First-principles data

compound & space group & system & expt. & method & remark & result \\
\hline
Sc$_3$GeS$_2$ & P-3m1, trigonal & - & - & PET-OMat-S (machine-learned potential) & - & ΔH$_f$ -1.52 eV per atom \\
(100)-oriented TaNbC$_2$ surface & P4/nmm, tetragonal & 9.4 Å slab & - & GGA-PBEsol & - & theoretical E$_{gap}$ 0.00 eV \\
FeAl$_6$ & Cmcm, orthorhombic & substitutional Ga on the Fe site (Ga$_{Fe}$), substitution level 1/4 & - & GGA-PBEsol & - & substitution energy E$_{sub}$ 2.80 eV \\
(100)-oriented GdCu$_2$Si$_2$ surface & I4/mmm, tetragonal & 5.9 Å slab & - & GGA-PBEsol & doubtful & density of electronic states g(E) within roughly 0.2 eV on either side of the Fermi level 0.687 states/eV per atom \\
β-MoB & Cmcm & (100) surface, 6.3 Å film & - & AM05 & - & E$_{vac}$ − E$_F$ 4.09 eV \\
magnesium aluminum oxide (MgAl$_2$O$_4$) & Cmcm, orthorhombic & substitutional C on the O site (C$_{O}$) (next to 3 Al), C doping level: 2.5% & - & HSE06 hybrid DFT & - & a-axis length 2.790 Å; b 9.173 Å; length of lattice vector c 9.375 Å; ⟨d$_{NN}$⟩ (dopant site, 3-fold coordination) 2.039 Å; volume change per atom 0.951 % \\
Pd$_2$CuSn$_4$ & C2/m, monoclinic & - & - & PET-OMAD-S (machine-learned potential) & - & mean atomic volume 20.4 Å^3/atom \\
Cs$_3$K$_3$TeS$_2$Se$_3$ & R3, rhombohedral & - & - & DD-RSH-CAM & - & theoretical E$_{gap}$ 2.99 eV \\
Na$_4$BrI$_3$ & Pm-3m, cubic & substitutional S on the I site (S$_{I}$), substitution level 1/12 & - & r2SCAN meta-GGA & - & a-axis length 6.303 Å; ⟨d$_{NN}$⟩ (dopant site, 6-fold coordination) 3.028 Å; volume change per atom -1.724 % \\
Al$_2$Si$_2$P$_3$Br$_3$ & P31m, trigonal & - & - & r2SCAN+D3(BJ) & doubtful & effective mass of electrons 1.14 m₀ \\
(001)-oriented CoVO$_4$ surface & C2/m, monoclinic & 17.8 Å slab & - & GGA-PBEsol & - & surface energy per unit area 0.89 J m-2 \\
MgTi$_2$FeIr$_2$Ga$_2$ & P-4m2, tetragonal & neutral Fe on the Mg site (Fe$_{Mg}$), relative to the pure elements, supercell of 32 atoms & - & r2SCAN meta-GGA & - & formation enthalpy 0.26 eV \\
CaSbO4 & P-1 & Cl substituting for O (site 2 of 4), 1 in 16 & - & GGA-PBEsol & - & net magnetic moment of the simulation cell (spin only) 1 μ_B; maximum site-projected spin moment 0.148 μ_B \\
lead hexafluorozirconate (PbZrF$_6$) & - & thin film exposing the (110) face, approximately 9 Å thick & - & DFT-LDA & - & conduction band minimum below the vacuum level 3.49 eV \\
CaNd2Ni4Ga2 & C2/m & - & - & GGA-PBEsol & - & crystal density 7.223 g/cm³; mean NN distance 2.533 Å; a-axis length 9.958 Å; b 4.114 Å; length of lattice vector c 7.983 Å; angle between the a and c axes of the conventional cell 98.83 deg \\
(110)-oriented MnFe$_2$Co surface & Pmm2, orthorhombic & 7.9 Å slab & - & GGA-PBEsol & - & surface energy per unit area 3.02 J m-2 \\
TiAu$_2$ & I4/mmm, tetragonal & - & - & HSE06 hybrid DFT & doubtful: it includes the strain energy of another functional's geometry & ΔH$_f$ -0.46 eV per atom \\
TiTa$_5$Al$_2$C$_4$ & P3m1, trigonal & substitutional Si on the Al site (Si$_{Al}$) (next to 6 Al and 6 Ta), substitution level 1/8 & - & GGA-PBEsol & - & substitution energy E$_{sub}$ 0.18 eV \\
Pb$_8$S$_4$Se$_3$Te & P-1, triclinic & neutral Te on the S site (Te$_{S}$) (site 1 of 2), 32-atom supercell & - & HSE06 hybrid DFT & - & theoretical largest energy gap near the Fermi level 0.801 eV; theoretical E$_{gap}$ (HOMO-LUMO) 0.801 eV \\
Mg$_2$Cu$_3$Ge & P6$_3$/mmc, hexagonal & substitutional Cd on the Mg site (Cd$_{Mg}$), substitution level 1/12 & - & AM05 & - & density of electronic states g(E) within roughly 0.4 eV on either side of the Fermi level 0.214 states/eV per atom \\
TiVMoCo & F-43m, cubic & neutral Ti vacancy (Vac$_{Ti}$), relative to the pure elements, supercell of 32 atoms & - & GGA-PBEsol & - & formation enthalpy 3.46 eV \\
CaMgAgGa & F-43m, cubic & - & - & vdW-DF3-opt2 & - & density of electronic states g(E) within roughly 0.2 eV on either side of the Fermi level 0.486 states/eV per atom; average Fermi velocity 7.383 10⁵ m/s \\
KNaRu$_2$O$_6$ & C2/c, monoclinic & - & - & HSE06 hybrid DFT & not the ground state & theoretical largest energy gap near the Fermi level 2.304 eV; theoretical E$_{gap}$ (HOMO-LUMO) 2.304 eV; maximum site-projected spin moment 0.487 μ_B \\
ZrTeHI & R3m, rhombohedral & two-dimensional structure, 1-layer-thick film & - & PET-OMat-S (machine-learned potential) & doubtful: it includes the strain energy of another functional's geometry & ΔH$_f$ -0.88 eV per atom \\
paramontroseite VO2 & Pnma & (100) surface, 18.5 Å film & - & r2SCAN meta-GGA & - & density of electronic states g(E) within roughly 0.2 eV on either side of the Fermi level 0.293 states/eV per atom; degree of spin polarisation around E$_F$ 100 %; maximum site-projected spin moment 1.000 μ_B \\
Zr$_3$InN$_2$ & P6$_3$/mmc, hexagonal & neutral N vacancy (V$_{N}$), 36-atom supercell & - & r2SCAN meta-GGA & - & density of electronic states g(E) within roughly 0.4 eV on either side of the Fermi level 0.463 states/eV per atom \\
U2RhC2 & I4/mmm & (001) surface, 6.2 Å film & - & GGA-PBEsol & - & surface energy per unit area 2.26 J m-2 \\
Ir$_3$PtGe$_4$ & Pm, monoclinic & substitutional Cu on the Ir site (Cu$_{Ir}$) (site 1 of 3), substitution level 1/12 & - & GGA-PBEsol & - & density of electronic states g(E) within roughly 0.4 eV on either side of the Fermi level 0.278 states/eV per atom \\
Rb$_2$NiCl$_5$ & I4mm, tetragonal & - & - & WC & doubtful: it includes the strain energy of another functional's geometry & ΔH$_f$ -1.31 eV per atom \\
antimony phosphide (SbP) & P-1, triclinic & neutral Sb vacancy (V$_{Sb}$), 36-atom supercell & - & r2SCAN+D3(BJ) & doubtful: the cells may differ in a second way, such as a distortion that only some of them made, so their differences needn't come from the stated change & density of electronic states g(E) within roughly 0.4 eV on either side of the Fermi level 0.141 states/eV per atom \\
(100)-oriented BaCuSeF surface & P4/nmm, tetragonal & 8.3 Å slab & bulk BaCuSeF (P4/nmm): band gap 3.0 eV (optical measurement) & HSE06 hybrid DFT & - & theoretical smallest valence-to-conduction band gap at the same k-point 2.547 eV \\
(001)-oriented CoTi$_2$S$_4$ surface & C2/m, monoclinic & 15.3 Å slab & - & r2SCAN+rVV10 & - & density of electronic states g(E) within roughly 0.2 eV on either side of the Fermi level 0.568 states/eV per atom \\